Calculations on tetragonal WGeSi (#107) ((001) in-plane biaxial strain of -3%, no out-of-plane cell relaxation) with GGA-PBE yield a density of states within about 0.2 eV of the Fermi level of 0.166 states/eV per atom and a mean Fermi velocity of 5.359 10⁵ m/s. Calculations on an atomically thin sheet of FeOCl (iron oxychloride) with BLYP (remark: not the ground state) yield a density of states within about 0.2 eV of the Fermi level of 0.622 states/eV per atom, a spin polarisation near the Fermi level of -8.50 % and a largest spin moment on one atom of 3.932 μB. With GGA-PBEsol, we obtain for monoclinic Cu₂InAlO₄ (#12) (uniaxial [100] strain of -0.5%) an energy relative to the unstrained cell of 0.426 meV/atom. Calculations on rhombohedral AsAlO₃ (#160) (at 6 gigapascals) with r²SCAN yield a mean electron effective mass of 0.67 m_e. Calculations on orthorhombic NbW₂Al₆ (#21) with PET-MAD-S 1.6 (machine-learned potential) yield a lowest optical phonon at the zone centre (negative if imaginary) of -98.21 cm⁻¹. Calculations on Tm6Co2Sn (Immm) with GGA-PBE yield a formation energy of -0.4 eV/atom. As measured, Co0.5Pd0.5 (alloy, Fm-3m) at ambient pressure has an ordered moment of 1.97 μB (for Co, magnetic diffuse neutron scattering). Calculations on rhombohedral CoPd (#166) (at 3 gigapascals) with LDA yield a density of states within about 0.2 eV of the Fermi level of 1.076 states/eV per atom, a mean Fermi velocity of 3.617 10⁵ m/s, a spin polarisation near the Fermi level of -73.14 % and a largest spin moment on one atom of 1.907 μB. With GGA-PBEsol, we obtain for tetragonal Co₃Ni₂Si₁₀ (#139) a formation energy of -0.6 eV/atom.